DFT results

ZnSiO3 (Ibam), initial symmetry C2/c
functional: GGA-PBE
theoretical band gap: 3.43 eV

ordered GaTe0.25Se0.5S0.25 (P3m1)
functional: GW (G0W0@PBEsol)
theoretical band gap: 1.23 eV

BiPS3, sheet
functional: GGA-PBE
theoretical band gap: 0.65 eV

ordered In0.5Al0.5P (P-4m2), biaxially strained by +0.8% in the (001) plane
functional: HSE06@PBE
theoretical band gap: 2.30 eV
experiment: In0.5Al0.5P (zincblende random alloy, F-43m): smallest direct gap 2.6 eV (film, low-temperature optical absorption)

GeS, two-dimensional structure
functional: HSE06@PBE
theoretical band gap: 2.42 eV

ordered BaZr0.5Ti0.5O3 (Fm-3m)
functional: HSE
theoretical band gap: 3.82 eV
experiment: BaZr0.5Ti0.5O3 (alloy, Pm-3m): band gap 3.3 eV (diffuse reflectance)

TiSe2, two-dimensional structure
functional: GFN1-xTB (tight binding)
remark: doubtful: so small a gap may close between the k-points
theoretical band gap: 0.02 eV

spinel Ga2MgO4 (Fd-3m)
functional: GGA-PBEsol
theoretical band gap: 3.30 eV

Co12MoNb3 (P4/mmm)
functional: revPBE
theoretical band gap: 0.00 eV

Al3As2Sb (Cm)
functional: GLLB-SC
theoretical band gap: 1.88 eV

α-PbO2-type SnO2
functional: GGA-PBEsol
theoretical band gap: 0.90 eV
experiment: SnO2 (Pbcn): band gap 3.74 eV (film, optical transmission)

rock-salt LaAs (Fm-3m), at 1 GPa
functional: GGA-PBE
theoretical band gap: 0.00 eV